First-principles data

| Compound | Symmetry | System | Theory | Remark | Result | experiment |
|---|---|---|---|---|---|---|
| Hg6STe5 | Cm | - | Stillinger-Weber (force field) | - | shear modulus (VRH average) 15.15 GPa; Hill-averaged Young's modulus 40.90 GPa | - |
| CoNiCu | P3m1 | - | SevenNet-0 (machine-learned potential) | - | shear modulus (VRH average) 49.71 GPa; Hill-averaged Young's modulus 135.8 GPa; single-crystal elastic constant C11 268.8 GPa; single-crystal elastic constant C12 146.5 GPa; single-crystal elastic constant C13 106.8 GPa; single-crystal elastic constant C33 271.0 GPa | - |
| Ni1 Si8 Ti3 | Pm-3m | - | PET-OMat-S (machine-learned potential) | - | shear modulus (VRH average) 29.08 GPa; Hill-averaged Young's modulus 79.76 GPa; single-crystal elastic constant C11 131.6 GPa; single-crystal elastic constant C12 89.25 GPa; single-crystal elastic constant C44 35.98 GPa; Poisson's ratio from the Hill-averaged bulk and shear moduli 0.371 | - |
| Al2 N1 P1 | R3m | - | MACE-MPA-0+D3(BJ) (machine-learned potential) | - | shear modulus (VRH average) 40.32 GPa; Hill-averaged Young's modulus 108.8 GPa; single-crystal elastic constant C11 168.3 GPa; single-crystal elastic constant C12 80.08 GPa; single-crystal elastic constant C13 85.16 GPa; single-crystal elastic constant C33 273.1 GPa | - |
| CaSeO4 | P6222 | - | MACE-MPA-0 (machine-learned potential) | - | shear modulus (VRH average) 28.37 GPa; Hill-averaged Young's modulus 73.20 GPa; single-crystal elastic constant C11 92.17 GPa; single-crystal elastic constant C12 37.68 GPa; single-crystal elastic constant C13 36.75 GPa; single-crystal elastic constant C33 119.1 GPa | - |
| Cu2 In2 S3 Se1 | C2 | - | PBEsol | - | shear modulus (VRH average) 25.47 GPa; Hill-averaged Young's modulus 68.39 GPa; Poisson's ratio from the Hill-averaged bulk and shear moduli 0.343; polycrystalline longitudinal sound velocity 4.555 km s⁻¹; polycrystalline shear wave velocity 2.228 km s⁻¹; θ_D from elastic constants 267.9 K | - |
| Hf1 S4 Sn1 | P3m1 | - | PET-OMat-S+D3(BJ) (machine-learned potential) | - | shear modulus (VRH average) 20.85 GPa; Hill-averaged Young's modulus 52.75 GPa; single-crystal elastic constant C11 137.6 GPa; single-crystal elastic constant C12 36.47 GPa; single-crystal elastic constant C13 9.40 GPa; single-crystal elastic constant C33 34.12 GPa | - |
| zinc-blende GaSb | F-43m | - | r2SCAN+D4 | - | shear modulus (VRH average) 31.84 GPa; Hill-averaged Young's modulus 79.85 GPa; single-crystal elastic constant C11 85.19 GPa; single-crystal elastic constant C12 38.56 GPa; single-crystal elastic constant C44 39.22 GPa | shear modulus = 34 GPa (polycrystal, 298 K), Young's modulus = 76 GPa (cubic, 298 K), C11 = 88.39 GPa (single crystal, 298 K), C12 = 40.33 GPa (single crystal, 293 K, ultrasonic), C44 = 43.16 GPa (298 K, ultrasonic wave velocities) |
| B4 Co1 Fe3 | Imm2 | - | MACE-MPA-0 (machine-learned potential) | - | shear modulus (VRH average) 166.9 GPa; Hill-averaged Young's modulus 410.5 GPa; Poisson's ratio from the Hill-averaged bulk and shear moduli 0.230; polycrystalline longitudinal sound velocity 8.127 km s⁻¹; polycrystalline shear wave velocity 4.813 km s⁻¹; θ_D from elastic constants 801.3 K | - |
| Ag1 W6 | Fmmm | - | EAM (force field) | - | shear modulus (VRH average) 116.2 GPa; Hill-averaged Young's modulus 302.8 GPa | - |
| Al2 As4 B1 Ga1 | Pmm2 | - | MACE-MPA-0 (machine-learned potential) | - | shear modulus (VRH average) 34.28 GPa; Hill-averaged Young's modulus 89.34 GPa; Poisson's ratio from the Hill-averaged bulk and shear moduli 0.303; Vickers hardness (empirical model) 5.176 GPa; polycrystalline longitudinal sound velocity 5.325 km s⁻¹; polycrystalline shear wave velocity 2.830 km s⁻¹ | - |
| Cd1 In2 Mg1 O8 Sc2 | Pm | - | MACE-MPA-0 (machine-learned potential) | - | shear modulus (VRH average) 39.26 GPa; Hill-averaged Young's modulus 106.0 GPa; Poisson's ratio from the Hill-averaged bulk and shear moduli 0.350; polycrystalline longitudinal sound velocity 5.809 km s⁻¹; polycrystalline shear wave velocity 2.793 km s⁻¹; θ_D from elastic constants 390.1 K | - |
| Mo1 Sn2 | P6_222 | with the lattice vectors of MoPb2 | LDA | - | shear modulus (VRH average) 48.97 GPa; Hill-averaged Young's modulus 121.0 GPa; single-crystal elastic constant C11 118.7 GPa; single-crystal elastic constant C12 33.53 GPa; single-crystal elastic constant C13 54.85 GPa; single-crystal elastic constant C33 189.3 GPa | - |
| Cd3 Se1 Te2 | P3m1 | - | Stillinger-Weber (force field) | - | shear modulus (VRH average) 22.73 GPa; Hill-averaged Young's modulus 58.53 GPa; single-crystal elastic constant C11 78.46 GPa; single-crystal elastic constant C12 31.11 GPa; single-crystal elastic constant C13 28.17 GPa; single-crystal elastic constant C33 81.80 GPa | - |
| CuAu-I ordered InGaAs2 | P-4m2 | - | PBE+D3 | doubtful | shear modulus (VRH average) 29.58 GPa; Hill-averaged Young's modulus 75.72 GPa; Poisson's ratio from the Hill-averaged bulk and shear moduli 0.280; Vickers hardness (empirical model) 4.467 GPa; polycrystalline longitudinal sound velocity 4.280 km s⁻¹; polycrystalline shear wave velocity 2.366 km s⁻¹ | - |
| Co3 Mo1 | Pm-3m | - | r2SCAN | doubtful | shear modulus (VRH average) 139.0 GPa; Hill-averaged Young's modulus 355.8 GPa; single-crystal elastic constant C11 386.4 GPa; single-crystal elastic constant C12 210.8 GPa; single-crystal elastic constant C44 189.2 GPa; Poisson's ratio from the Hill-averaged bulk and shear moduli 0.280 | - |
| Ca3 Sr1 | Pm-3m | - | r2SCAN | - | shear modulus (VRH average) 7.41 GPa; Hill-averaged Young's modulus 19.22 GPa; single-crystal elastic constant C11 19.69 GPa; single-crystal elastic constant C12 13.80 GPa; single-crystal elastic constant C44 13.50 GPa; Poisson's ratio from the Hill-averaged bulk and shear moduli 0.297 | - |
| Al1 Ga1 P2 | P3m1 | - | PBE | - | shear modulus (VRH average) 47.93 GPa; Hill-averaged Young's modulus 119.8 GPa; single-crystal elastic constant C11 149.9 GPa; single-crystal elastic constant C12 51.34 GPa; single-crystal elastic constant C13 35.54 GPa | - |
| As2 Nb3 P2 Ta1 | Cm | - | PET-OMat-S (machine-learned potential) | - | shear modulus (VRH average) 98.34 GPa; Hill-averaged Young's modulus 248.8 GPa; Poisson's ratio from the Hill-averaged bulk and shear moduli 0.265; polycrystalline longitudinal sound velocity 6.117 km s⁻¹; polycrystalline shear wave velocity 3.459 km s⁻¹; θ_D from elastic constants 445.8 K | - |
| Ag1 Al1 Cu2 | Fm-3m | - | MACE-MPA-0 (machine-learned potential) | - | shear modulus (VRH average) 19.12 GPa; Hill-averaged Young's modulus 54.36 GPa; single-crystal elastic constant C11 116.3 GPa; single-crystal elastic constant C12 114.9 GPa; single-crystal elastic constant C44 60.56 GPa; Poisson's ratio from the Hill-averaged bulk and shear moduli 0.421 | - |
| Al4 Mg1 O8 Zn1 | F-43m | - | PBEsol | - | shear modulus (VRH average) 101.5 GPa; Hill-averaged Young's modulus 260.0 GPa; single-crystal elastic constant C11 280.3 GPa; single-crystal elastic constant C12 155.7 GPa; single-crystal elastic constant C44 140.8 GPa | - |
| Co1 Fe2 Zn1 | P4/mmm | with the lattice vectors of Fe2CoAl | PET-OMat-S (machine-learned potential) | - | shear modulus (VRH average) 52.31 GPa; Hill-averaged Young's modulus 139.9 GPa; single-crystal elastic constant C11 163.3 GPa; single-crystal elastic constant C12 148.4 GPa; single-crystal elastic constant C13 109.3 GPa; single-crystal elastic constant C33 229.7 GPa | - |
| Si | - | under 3 GPa | PBE | - | shear modulus (VRH average) 63.78 GPa; Hill-averaged Young's modulus 158.2 GPa; single-crystal elastic constant C11 165.9 GPa; single-crystal elastic constant C12 69.39 GPa; single-crystal elastic constant C44 76.84 GPa | Si (Fd-3m): shear modulus = 66.6 GPa (isotropic aggregate from single-crystal data); Si (Fd-3m) at ambient pressure: Young's modulus = 169 GPa (single crystal, bulk crystal), C11 = 165.6 GPa (300 K), C12 = 63.94 GPa (single crystal, 300 K); Si (cubic, Fd-3m) at ambient pressure: C44 = 79.6 GPa (single crystal, 298 K) |
| In1 N2 Sc1 | P4/mmm | - | r2SCAN | - | shear modulus (VRH average) 126.6 GPa; Hill-averaged Young's modulus 313.2 GPa; single-crystal elastic constant C11 395.2 GPa; single-crystal elastic constant C12 76.37 GPa; single-crystal elastic constant C13 131.8 GPa | - |